Computed values

According to a learned potential, harmonic, on a structure that the potential relaxed and DFT didn't, SrZn3P3 (space group Pm-3n) (element: Sr) has a lowest optical phonon at Γ (negative if imaginary) by a learned potential of -49 cm⁻¹, a highest phonon at Γ without the LO shift by a learned potential of 392 cm⁻¹, a lowest phonon among the waves that double the cell (negative if imaginary) by a learned potential of -46 cm⁻¹, a most imaginary phonon (negative, or 0 if there is none) by a learned potential of -50 cm⁻¹ and a top of the phonon spectrum by a learned potential of 392 cm⁻¹.

According to a learned potential, harmonic, on a structure that the potential relaxed and DFT didn't, K₂O₅P₂ (space group C2/m) has a lowest optical phonon at Γ (negative if imaginary) by a learned potential of -46 cm⁻¹, a highest phonon at Γ without the LO shift by a learned potential of 1271 cm⁻¹, a lowest phonon among the waves that double the cell (negative if imaginary) by a learned potential of -44 cm⁻¹, a most imaginary phonon (negative, or 0 if there is none) by a learned potential of -46 cm⁻¹ and a top of the phonon spectrum by a learned potential of 1316 cm⁻¹.

According to PET-MAD, harmonic, on a structure that the potential relaxed and DFT didn't, FKO₂Se (space group Cm) has a lowest optical phonon at Γ (negative if imaginary) by a learned potential of 5 cm⁻¹, a highest phonon at Γ without the LO shift by a learned potential of 875 cm⁻¹, a lowest phonon among the waves that double the cell (negative if imaginary) by a learned potential of -68 cm⁻¹, a most imaginary phonon (negative, or 0 if there is none) by a learned potential of -68 cm⁻¹ and a top of the phonon spectrum by a learned potential of 906 cm⁻¹.

At the a learned potential, harmonic, on a structure that the potential relaxed and DFT didn't level, KCu2GaS3 (space group Ama2) (element: K) shows a lowest optical phonon at Γ (negative if imaginary) by a learned potential of 36 cm⁻¹, a highest phonon at Γ without the LO shift by a learned potential of 428 cm⁻¹, a lowest phonon among the waves that double the cell (negative if imaginary) by a learned potential of -15 cm⁻¹, a most imaginary phonon (negative, or 0 if there is none) by a learned potential of -15 cm⁻¹ and a top of the phonon spectrum by a learned potential of 438 cm⁻¹.

According to PET-MAD, harmonic (on a structure that the potential relaxed and DFT didn't), AuLaPd₂Pt₂ (space group Cmmm) (element: La) has a lowest optical phonon at Γ (negative if imaginary) by a learned potential of 35 cm⁻¹, a highest phonon at Γ without the LO shift by a learned potential of 238 cm⁻¹, a lowest phonon among the waves that double the cell (negative if imaginary) by a learned potential of 11 cm⁻¹, a most imaginary phonon (negative, or 0 if there is none) by a learned potential of 0 cm⁻¹, a top of the phonon spectrum by a learned potential of 248 cm⁻¹ and a mean phonon frequency by a learned potential of 106 cm⁻¹.

At the a learned potential, harmonic, on a structure that the potential relaxed and DFT didn't level, BaO (space group R3m) shows a lowest optical phonon at Γ (negative if imaginary) by a learned potential of 19 cm⁻¹, a highest phonon at Γ without the LO shift by a learned potential of 427 cm⁻¹, a lowest phonon among the waves that double the cell (negative if imaginary) by a learned potential of -7 cm⁻¹ and a top of the phonon spectrum by a learned potential of 441 cm⁻¹. Measurements on BaO (Fm-3m) find a highest zone-centre phonon of 146 cm⁻¹ (infrared TO mode).

At the a learned potential, harmonic, on a structure that the potential relaxed and DFT didn't level, K₁₆O₄Pb₁₂Si (space group P4̄3n) (element: K) shows a lowest optical phonon at Γ (negative if imaginary) by a learned potential of -31 cm⁻¹, a highest phonon at Γ without the LO shift by a learned potential of 811 cm⁻¹, a lowest phonon among the waves that double the cell (negative if imaginary) by a learned potential of -32 cm⁻¹, a most imaginary phonon (negative, or 0 if there is none) by a learned potential of -32 cm⁻¹ and a top of the phonon spectrum by a learned potential of 816 cm⁻¹.

According to a learned potential, harmonic, on a structure that the potential relaxed and DFT didn't, MgO₆Sb₂ (space group P4₂/mnm) has a lowest optical phonon at Γ (negative if imaginary) by a learned potential of 116 cm⁻¹, a highest phonon at Γ without the LO shift by a learned potential of 839 cm⁻¹, a lowest phonon among the waves that double the cell (negative if imaginary) by a learned potential of 73 cm⁻¹, a most imaginary phonon (negative, or 0 if there is none) by a learned potential of 0 cm⁻¹, a top of the phonon spectrum by a learned potential of 870 cm⁻¹ and a mean phonon frequency by a learned potential of 432 cm⁻¹.

According to a learned potential, harmonic, on a structure that the potential relaxed and DFT didn't, Cu₂Na₂Sn₁₅ (space group F4̄3m) (element: Na) has a lowest optical phonon at Γ (negative if imaginary) by a learned potential of -14 cm⁻¹, a highest phonon at Γ without the LO shift by a learned potential of 187 cm⁻¹, a lowest phonon among the waves that double the cell (negative if imaginary) by a learned potential of -26 cm⁻¹, a most imaginary phonon (negative, or 0 if there is none) by a learned potential of -26 cm⁻¹ and a top of the phonon spectrum by a learned potential of 188 cm⁻¹.

According to PET-MAD, harmonic (on a structure that the potential relaxed and DFT didn't), BeTeZr (space group I4/mmm) has a lowest optical phonon at Γ (negative if imaginary) by a learned potential of 53 cm⁻¹, a highest phonon at Γ without the LO shift by a learned potential of 444 cm⁻¹, a lowest phonon among the waves that double the cell (negative if imaginary) by a learned potential of -172 cm⁻¹, a most imaginary phonon (negative, or 0 if there is none) by a learned potential of -172 cm⁻¹ and a top of the phonon spectrum by a learned potential of 446 cm⁻¹.

At the a learned potential, harmonic, on a structure that the potential relaxed and DFT didn't level, Ga₄Se₃SnTe (space group Pnma) shows a lowest optical phonon at Γ (negative if imaginary) by a learned potential of 43 cm⁻¹, a highest phonon at Γ without the LO shift by a learned potential of 270 cm⁻¹, a lowest phonon among the waves that double the cell (negative if imaginary) by a learned potential of 26 cm⁻¹, a most imaginary phonon (negative, or 0 if there is none) by a learned potential of 0 cm⁻¹, a top of the phonon spectrum by a learned potential of 271 cm⁻¹ and a mean phonon frequency by a learned potential of 152 cm⁻¹.

At the a learned potential, harmonic, on a structure that the potential relaxed and DFT didn't level, Pd₂ScSi₂ (space group I4/mmm) (element: Sc) shows a lowest optical phonon at Γ (negative if imaginary) by a learned potential of 88 cm⁻¹, a highest phonon at Γ without the LO shift by a learned potential of 513 cm⁻¹, a lowest phonon among the waves that double the cell (negative if imaginary) by a learned potential of 68 cm⁻¹, a most imaginary phonon (negative, or 0 if there is none) by a learned potential of 0 cm⁻¹, a top of the phonon spectrum by a learned potential of 513 cm⁻¹ and a mean phonon frequency by a learned potential of 213 cm⁻¹.

According to a learned potential, harmonic, on a structure that the potential relaxed and DFT didn't, KNa2BeF5 (space group I4/mcm) (element: Na) has a lowest optical phonon at Γ (negative if imaginary) by a learned potential of 61 cm⁻¹, a highest phonon at Γ without the LO shift by a learned potential of 877 cm⁻¹, a lowest phonon among the waves that double the cell (negative if imaginary) by a learned potential of 17 cm⁻¹, a most imaginary phonon (negative, or 0 if there is none) by a learned potential of 0 cm⁻¹, a top of the phonon spectrum by a learned potential of 945 cm⁻¹ and a mean phonon frequency by a learned potential of 290 cm⁻¹.

According to PET-OMat, harmonic, on a structure that the potential relaxed and DFT didn't, CoGeLi (space group P4/nmm) has a lowest optical phonon at Γ (negative if imaginary) by a learned potential of 131 cm⁻¹, a highest phonon at Γ without the LO shift by a learned potential of 328 cm⁻¹, a lowest phonon among the waves that double the cell (negative if imaginary) by a learned potential of 30 cm⁻¹, a most imaginary phonon (negative, or 0 if there is none) by a learned potential of 0 cm⁻¹, a top of the phonon spectrum by a learned potential of 336 cm⁻¹ and a mean phonon frequency by a learned potential of 226 cm⁻¹.

At the PET-MAD, harmonic (on a structure that the potential relaxed and DFT didn't) level, LiNSr (space group P4/mmm) (element: Sr) shows a lowest optical phonon at Γ (negative if imaginary) by a learned potential of 203 cm⁻¹, a highest phonon at Γ without the LO shift by a learned potential of 620 cm⁻¹, a lowest phonon among the waves that double the cell (negative if imaginary) by a learned potential of -117 cm⁻¹, a most imaginary phonon (negative, or 0 if there is none) by a learned potential of -117 cm⁻¹ and a top of the phonon spectrum by a learned potential of 621 cm⁻¹.

According to a learned potential, harmonic, on a structure that the potential relaxed and DFT didn't, Rb4K6Tl5Cl15 (space group C2/m) has a lowest optical phonon at Γ (negative if imaginary) by a learned potential of 24 cm⁻¹, a highest phonon at Γ without the LO shift by a learned potential of 182 cm⁻¹, a lowest phonon among the waves that double the cell (negative if imaginary) by a learned potential of 11 cm⁻¹, a most imaginary phonon (negative, or 0 if there is none) by a learned potential of 0 cm⁻¹, a top of the phonon spectrum by a learned potential of 197 cm⁻¹ and a mean phonon frequency by a learned potential of 99 cm⁻¹.

At the a learned potential, harmonic, on a structure that the potential relaxed and DFT didn't level, Ir₃Ni₂Y (space group P6/mmm) (element: Y) shows a lowest optical phonon at Γ (negative if imaginary) by a learned potential of 53 cm⁻¹, a highest phonon at Γ without the LO shift by a learned potential of 308 cm⁻¹, a lowest phonon among the waves that double the cell (negative if imaginary) by a learned potential of 31 cm⁻¹, a most imaginary phonon (negative, or 0 if there is none) by a learned potential of 0 cm⁻¹, a top of the phonon spectrum by a learned potential of 330 cm⁻¹ and a mean phonon frequency by a learned potential of 157 cm⁻¹.

According to PET-OMAD, harmonic (on a structure that the potential relaxed and DFT didn't), LiBi3 (space group P4/mmm) has a lowest optical phonon at Γ (negative if imaginary) by a learned potential of 15 cm⁻¹, a highest phonon at Γ without the LO shift by a learned potential of 276 cm⁻¹, a lowest phonon among the waves that double the cell (negative if imaginary) by a learned potential of -45 cm⁻¹, a most imaginary phonon (negative, or 0 if there is none) by a learned potential of -45 cm⁻¹ and a top of the phonon spectrum by a learned potential of 276 cm⁻¹.

According to a learned potential, harmonic, on a structure that the potential relaxed and DFT didn't, BaO₄SrZn₂ (space group Amm2) has a lowest optical phonon at Γ (negative if imaginary) by a learned potential of 34 cm⁻¹, a highest phonon at Γ without the LO shift by a learned potential of 677 cm⁻¹, a lowest phonon among the waves that double the cell (negative if imaginary) by a learned potential of -23 cm⁻¹, a most imaginary phonon (negative, or 0 if there is none) by a learned potential of -23 cm⁻¹ and a top of the phonon spectrum by a learned potential of 699 cm⁻¹.

According to PET-MAD, harmonic (on a structure that the potential relaxed and DFT didn't), NaPSr (space group Pnma) has a lowest optical phonon at Γ (negative if imaginary) by a learned potential of 73 cm⁻¹, a highest phonon at Γ without the LO shift by a learned potential of 246 cm⁻¹, a lowest phonon among the waves that double the cell (negative if imaginary) by a learned potential of 49 cm⁻¹, a most imaginary phonon (negative, or 0 if there is none) by a learned potential of 0 cm⁻¹, a top of the phonon spectrum by a learned potential of 275 cm⁻¹ and a mean phonon frequency by a learned potential of 159 cm⁻¹.

At the a learned potential, harmonic, on a structure that the potential relaxed and DFT didn't level, Au₃Na₂Si (space group R3̄m) (element: Si) shows a lowest optical phonon at Γ (negative if imaginary) by a learned potential of 55 cm⁻¹, a highest phonon at Γ without the LO shift by a learned potential of 292 cm⁻¹, a lowest phonon among the waves that double the cell (negative if imaginary) by a learned potential of 42 cm⁻¹, a most imaginary phonon (negative, or 0 if there is none) by a learned potential of 0 cm⁻¹, a top of the phonon spectrum by a learned potential of 305 cm⁻¹ and a mean phonon frequency by a learned potential of 135 cm⁻¹.

According to a learned potential, harmonic, on a structure that the potential relaxed and DFT didn't, O₁₈Se₂Te₇ (space group C2) has a lowest optical phonon at Γ (negative if imaginary) by a learned potential of 31 cm⁻¹, a highest phonon at Γ without the LO shift by a learned potential of 969 cm⁻¹, a lowest phonon among the waves that double the cell (negative if imaginary) by a learned potential of 17 cm⁻¹, a most imaginary phonon (negative, or 0 if there is none) by a learned potential of 0 cm⁻¹, a top of the phonon spectrum by a learned potential of 992 cm⁻¹ and a mean phonon frequency by a learned potential of 340 cm⁻¹.

According to a learned potential, harmonic, on a structure that the potential relaxed and DFT didn't, B₃Ca₄LiO₉ (space group Cc) has a lowest optical phonon at Γ (negative if imaginary) by a learned potential of 94 cm⁻¹, a highest phonon at Γ without the LO shift by a learned potential of 1356 cm⁻¹, a lowest phonon among the waves that double the cell (negative if imaginary) by a learned potential of 52 cm⁻¹, a most imaginary phonon (negative, or 0 if there is none) by a learned potential of 0 cm⁻¹, a top of the phonon spectrum by a learned potential of 1402 cm⁻¹ and a mean phonon frequency by a learned potential of 489 cm⁻¹.

At the a learned potential, harmonic, on a structure that the potential relaxed and DFT didn't level, OsSbP (space group P21/c) (element: Sb) shows a lowest optical phonon at Γ (negative if imaginary) by a learned potential of 90 cm⁻¹, a highest phonon at Γ without the LO shift by a learned potential of 432 cm⁻¹, a lowest phonon among the waves that double the cell (negative if imaginary) by a learned potential of 73 cm⁻¹, a most imaginary phonon (negative, or 0 if there is none) by a learned potential of 0 cm⁻¹, a top of the phonon spectrum by a learned potential of 432 cm⁻¹ and a mean phonon frequency by a learned potential of 225 cm⁻¹.

At the PET-MAD, harmonic, on a structure that the potential relaxed and DFT didn't level, NaAg2As2 (space group I4/mmm) (element: Na) shows a lowest optical phonon at Γ (negative if imaginary) by a learned potential of 17 cm⁻¹, a highest phonon at Γ without the LO shift by a learned potential of 263 cm⁻¹, a lowest phonon among the waves that double the cell (negative if imaginary) by a learned potential of 22 cm⁻¹, a most imaginary phonon (negative, or 0 if there is none) by a learned potential of 0 cm⁻¹, a top of the phonon spectrum by a learned potential of 263 cm⁻¹ and a mean phonon frequency by a learned potential of 110 cm⁻¹.

At the a learned potential, harmonic, on a structure that the potential relaxed and DFT didn't level, CsKTa2S6 (space group P3m1) (element: K) shows a lowest optical phonon at Γ (negative if imaginary) by a learned potential of -55 cm⁻¹, a highest phonon at Γ without the LO shift by a learned potential of 433 cm⁻¹, a lowest phonon among the waves that double the cell (negative if imaginary) by a learned potential of -55 cm⁻¹, a most imaginary phonon (negative, or 0 if there is none) by a learned potential of -55 cm⁻¹ and a top of the phonon spectrum by a learned potential of 436 cm⁻¹.

According to PET-MAD, harmonic (on a structure that the potential relaxed and DFT didn't), CuSe (space group Pa-3) (element: Cu) has a lowest optical phonon at Γ (negative if imaginary) by a learned potential of 34 cm⁻¹, a highest phonon at Γ without the LO shift by a learned potential of 226 cm⁻¹, a lowest phonon among the waves that double the cell (negative if imaginary) by a learned potential of 30 cm⁻¹, a most imaginary phonon (negative, or 0 if there is none) by a learned potential of 0 cm⁻¹, a top of the phonon spectrum by a learned potential of 228 cm⁻¹ and a mean phonon frequency by a learned potential of 137 cm⁻¹. In experiments on CuSe (hexagonal CuSe, P63/mmc), the highest zone-centre phonon is 262 cm⁻¹ (powder, micro-Raman spectroscopy).

At the a learned potential, harmonic, on a structure that the potential relaxed and DFT didn't level, Ca3In2N4 (space group Pnnm) shows a lowest optical phonon at Γ (negative if imaginary) by a learned potential of 61 cm⁻¹, a highest phonon at Γ without the LO shift by a learned potential of 565 cm⁻¹, a lowest phonon among the waves that double the cell (negative if imaginary) by a learned potential of 21 cm⁻¹, a most imaginary phonon (negative, or 0 if there is none) by a learned potential of 0 cm⁻¹, a top of the phonon spectrum by a learned potential of 627 cm⁻¹ and a mean phonon frequency by a learned potential of 290 cm⁻¹.

At the a learned potential, harmonic, on a structure that the potential relaxed and DFT didn't level, KYPd2As2 (space group P63/mmc) shows a lowest optical phonon at Γ (negative if imaginary) by a learned potential of 26 cm⁻¹, a highest phonon at Γ without the LO shift by a learned potential of 235 cm⁻¹, a lowest phonon among the waves that double the cell (negative if imaginary) by a learned potential of -30 cm⁻¹, a most imaginary phonon (negative, or 0 if there is none) by a learned potential of -30 cm⁻¹ and a top of the phonon spectrum by a learned potential of 249 cm⁻¹.

According to a learned potential, harmonic, on a structure that the potential relaxed and DFT didn't, F₆KO₅Ta₃ (space group P6̄) has a lowest optical phonon at Γ (negative if imaginary) by a learned potential of -62 cm⁻¹, a highest phonon at Γ without the LO shift by a learned potential of 957 cm⁻¹, a most imaginary phonon (negative, or 0 if there is none) by a learned potential of -67 cm⁻¹ and a top of the phonon spectrum by a learned potential of 978 cm⁻¹.

According to PET-MAD, harmonic (on a structure that the potential relaxed and DFT didn't), I₂LiNa (space group Pmn2₁) has a lowest optical phonon at Γ (negative if imaginary) by a learned potential of 18 cm⁻¹, a highest phonon at Γ without the LO shift by a learned potential of 282 cm⁻¹, a lowest phonon among the waves that double the cell (negative if imaginary) by a learned potential of 11 cm⁻¹, a most imaginary phonon (negative, or 0 if there is none) by a learned potential of 0 cm⁻¹, a top of the phonon spectrum by a learned potential of 301 cm⁻¹ and a mean phonon frequency by a learned potential of 120 cm⁻¹.

According to PET-OMAD, harmonic (on a structure that the potential relaxed and DFT didn't), GeMgRu (space group P4/nmm) has a lowest optical phonon at Γ (negative if imaginary) by a learned potential of 127 cm⁻¹, a highest phonon at Γ without the LO shift by a learned potential of 272 cm⁻¹, a lowest phonon among the waves that double the cell (negative if imaginary) by a learned potential of 38 cm⁻¹, a most imaginary phonon (negative, or 0 if there is none) by a learned potential of 0 cm⁻¹, a top of the phonon spectrum by a learned potential of 293 cm⁻¹ and a mean phonon frequency by a learned potential of 187 cm⁻¹.